| crystal | symmetry | case | experiment | functional | remark | result |
|---|---|---|---|---|---|---|
| Pb3GeSi6 | R3m | on the lattice of Sn3GeSi6 | - | LAK | - | near-Fermi-level density of states (DOS, window half-width ≈ 0.2 eV) 0.107 states/eV per atom |
| ScZrAl | P4/nmm | - | - | HSE06 hybrid DFT | - | near-Fermi-level density of states (DOS, window half-width ≈ 0.2 eV) 0.625 states/eV per atom |
| HfZrRu2Sn2 | P-4m2 | - | - | DFT-LDA | - | near-Fermi-level density of states (DOS, window half-width ≈ 0.2 eV) 1.567 states/eV per atom |
| VPd2Pt | P4/mmm | -2.4% biaxial strain in the (100) plane, other dimensions held | - | rSCAN | - | near-Fermi-level density of states (DOS, window half-width ≈ 0.2 eV) 0.848 states/eV per atom; mean magnitude of the group velocity on the Fermi surface 2.946 10⁵ m/s; spin polarization near the Fermi level 73.16 %; maximum local spin moment 1.567 Bohr magnetons |
| orthorhombic NbNi2 | Immm, no. 71 | +3.6% biaxial strain in the (001) plane | - | LDA (VWN) | - | near-Fermi-level density of states (DOS, window half-width ≈ 0.2 eV) 0.753 states/eV per atom; mean magnitude of the group velocity on the Fermi surface 3.462 10⁵ m/s |
| trigonal Hf2Ti2O | P-3m1, no. 164 | - | - | DFT (PBEsol) | - | near-Fermi-level density of states (DOS, window half-width ≈ 0.2 eV) 0.841 states/eV per atom |
| Al2In2PAs3 | C2/m | +1.2% biaxial strain in the (001) plane | - | SOGGA | - | near-Fermi-level density of states (DOS, window half-width ≈ 0.2 eV) 0.398 states/eV per atom; strain-induced change in total energy 2.416 meV atom⁻¹; mean biaxial stress (tension positive) 1.681 GPa |
| Au3Zn | P4/mmm | - | - | SOGGA11 | - | near-Fermi-level density of states (DOS, window half-width ≈ 0.2 eV) 0.286 states/eV per atom; mean magnitude of the group velocity on the Fermi surface 11.10 10⁵ m/s; direction-averaged Drude plasma frequency 8.374 eV; ωp (basal plane) 8.481 eV; ωp ∥ c 8.155 eV; orientation-averaged ρλ product 8.995 10⁻¹⁶ Ω m² |
| tetragonal TaVRu2 | P4/mmm, no. 123 | on the lattice of ZrVRu2 | - | DFT-LDA | - | near-Fermi-level density of states (DOS, window half-width ≈ 0.2 eV) 1.564 states/eV per atom; mean magnitude of the group velocity on the Fermi surface 2.552 10⁵ m/s; spin polarization near the Fermi level 47.49 %; maximum local spin moment 0.890 Bohr magnetons |
| hexagonal IrZn2Ge | P63/mmc, no. 194 | - | - | HSE06 hybrid DFT | - | near-Fermi-level density of states (DOS, window half-width ≈ 0.2 eV) 0.157 states/eV per atom |
| orthorhombic AlCu3 | Cmmm, no. 65 | on the lattice of NiCu3 | - | DFT-LDA | - | near-Fermi-level density of states (DOS, window half-width ≈ 0.2 eV) 0.276 states/eV per atom; mean magnitude of the group velocity on the Fermi surface 8.805 10⁵ m/s |
| rhombohedral CdSnAsSb | R3m, no. 160 | - | - | DFT (PBEsol) | - | near-Fermi-level density of states (DOS, window half-width ≈ 0.2 eV) 0.080 states/eV per atom; polycrystalline shear modulus in the Voigt-Reuss-Hill approximation 17.17 GPa; Young's modulus (Voigt–Reuss–Hill average) 45.72 GPa; c11 80.21 GPa; c12 40.62 GPa; c13 23.77 GPa |
| rhombohedral ordered Sn1.5Ge1.5C2 | R3m, no. 160 | - | - | r2SCAN meta-GGA | - | near-Fermi-level density of states (DOS, window half-width ≈ 0.2 eV) 0.234 states/eV per atom |
| delta-Pd2Al3 | P-3m1 | at 3 GPa | - | DFT-LDA | - | near-Fermi-level density of states (DOS, window half-width ≈ 0.2 eV) 0.223 states/eV per atom |
| Al3Ni2 | Cmmm | - | - | DFT (PBEsol) | - | near-Fermi-level density of states (DOS, window half-width ≈ 0.2 eV) 0.388 states/eV per atom |
| rhombohedral Ta2Mo3 | R-3m, no. 166 | - | - | HSE06 hybrid DFT | - | near-Fermi-level density of states (DOS, window half-width ≈ 0.2 eV) 0.363 states/eV per atom; polycrystalline shear modulus in the Voigt-Reuss-Hill approximation 109.4 GPa; Young's modulus (Voigt–Reuss–Hill average) 287.2 GPa; c11 397.4 GPa; c12 178.3 GPa; c13 204.3 GPa |
| Hf2NbC3 | P-3m1 | +1.6% uniaxial strain along [0001] | - | DFT (PBEsol) | - | near-Fermi-level density of states (DOS, window half-width ≈ 0.2 eV) 0.269 states/eV per atom; strain-induced change in total energy 4.365 meV atom⁻¹; σ_uniaxial (tensile > 0) 7.131 GPa |
| Ca2Mn3As2O2 | I-4m2 | - | - | HSE06 hybrid DFT | - | near-Fermi-level density of states (DOS, window half-width ≈ 0.2 eV) 0.125 states/eV per atom; spin polarization near the Fermi level -20.30 %; maximum local spin moment 4.282 Bohr magnetons |
| Pd5In | R32 | on the lattice of Ag5In | - | DFT (PBEsol) | - | near-Fermi-level density of states (DOS, window half-width ≈ 0.2 eV) 1.058 states/eV per atom; direction-averaged Drude plasma frequency 4.159 eV; ωp (basal plane) 4.574 eV; ωp ∥ c 3.171 eV; orientation-averaged ρλ product 12.21 10⁻¹⁶ Ω m²; ρλ figure of merit for basal-plane transport 10.08 10⁻¹⁶ Ω m² |
| tetragonal Ga2SbS4 | I4/m, no. 87 | +1.6% biaxial strain in the (001) plane | - | optB86b-vdW | doubtful: a missing or small moment may come from starting with too little spin, or none | near-Fermi-level density of states (DOS, window half-width ≈ 0.2 eV) 0.675 states/eV per atom |
| tetragonal LaAuAl5 | P4/mmm, no. 123 | - | - | vdW-DF | - | near-Fermi-level density of states (DOS, window half-width ≈ 0.2 eV) 0.347 states/eV per atom |
| orthorhombic Ru2AgCu3 | Amm2, no. 38 | at 3 GPa | - | DFT (PBEsol) | - | near-Fermi-level density of states (DOS, window half-width ≈ 0.2 eV) 1.192 states/eV per atom |
| PdCu5 | P-62m | - | - | DFT (PBEsol) | - | near-Fermi-level density of states (DOS, window half-width ≈ 0.2 eV) 0.352 states/eV per atom; direction-averaged Drude plasma frequency 7.225 eV; ωp (basal plane) 7.474 eV; ωp ∥ c 6.699 eV; orientation-averaged ρλ product 8.008 10⁻¹⁶ Ω m²; ρλ figure of merit for basal-plane transport 7.402 10⁻¹⁶ Ω m² |
| cubic CaLaCd2 | Fm-3m, no. 225 | on the lattice of CaLaRh2 | - | DFT (PBEsol) | - | near-Fermi-level density of states (DOS, window half-width ≈ 0.2 eV) 0.565 states/eV per atom; mean magnitude of the group velocity on the Fermi surface 5.528 10⁵ m/s; direction-averaged Drude plasma frequency 4.857 eV; orientation-averaged ρλ product 12.38 10⁻¹⁶ Ω m² |
| tetragonal LaNiGa5 | P4/mmm, no. 123 | - | - | HSE03 | - | near-Fermi-level density of states (DOS, window half-width ≈ 0.2 eV) 0.378 states/eV per atom |
| MoAl2 | Pmmn | on the lattice of TiAl2 | - | r2SCAN meta-GGA | - | near-Fermi-level density of states (DOS, window half-width ≈ 0.2 eV) 0.537 states/eV per atom; direction-averaged Drude plasma frequency 5.026 eV; orientation-averaged ρλ product 12.02 10⁻¹⁶ Ω m² |
| Co2ZnSn | Fm-3m | +2.4% biaxial strain in the (110) plane | - | optB88-vdW | - | near-Fermi-level density of states (DOS, window half-width ≈ 0.2 eV) 0.676 states/eV per atom; mean magnitude of the group velocity on the Fermi surface 3.073 10⁵ m/s; spin polarization near the Fermi level 32.06 %; maximum local spin moment 0.250 Bohr magnetons |
| cubic Sc6Ga2N | Fm-3m, no. 225 | +1% biaxial strain in the (001) plane, other dimensions held | - | HSE06 hybrid DFT | - | near-Fermi-level density of states (DOS, window half-width ≈ 0.2 eV) 0.787 states/eV per atom |
| orthorhombic TiRuAl | Cmcm, no. 63 | - | - | DFT (PBEsol) | - | near-Fermi-level density of states (DOS, window half-width ≈ 0.2 eV) 0.634 states/eV per atom; polycrystalline shear modulus in the Voigt-Reuss-Hill approximation 74.08 GPa; Young's modulus (Voigt–Reuss–Hill average) 194.5 GPa; direction-averaged Drude plasma frequency 4.360 eV; orientation-averaged ρλ product 11.81 10⁻¹⁶ Ω m²; isotropic Poisson ratio (VRH) 0.313 |
| WMoPt4 | P4/mmm | +1.6% uniaxial strain along [001] | - | HSE06 hybrid DFT | - | near-Fermi-level density of states (DOS, window half-width ≈ 0.2 eV) 0.512 states/eV per atom; σ_uniaxial (tensile > 0) 4.511 GPa |
| tetragonal SrRuO3 | I4/mcm, no. 140 | +0.5% biaxial strain in the (110) plane | SrRuO3 (Pnma): ordered moment = 1.4 μB (for Ru, at a low temperature, by neutron diffraction, on a powder) | HSE06 hybrid DFT | - | near-Fermi-level density of states (DOS, window half-width ≈ 0.2 eV) 0.134 states/eV per atom; spin polarization near the Fermi level -99.99 %; maximum local spin moment 1.265 Bohr magnetons; strain-induced change in total energy -1.645 meV atom⁻¹; mean biaxial stress (tension positive) 1.674 GPa |
| cubic NbPt3 | Pm-3m, no. 221 | - | - | WC | - | near-Fermi-level density of states (DOS, window half-width ≈ 0.2 eV) 1.369 states/eV per atom; mean magnitude of the group velocity on the Fermi surface 2.500 10⁵ m/s |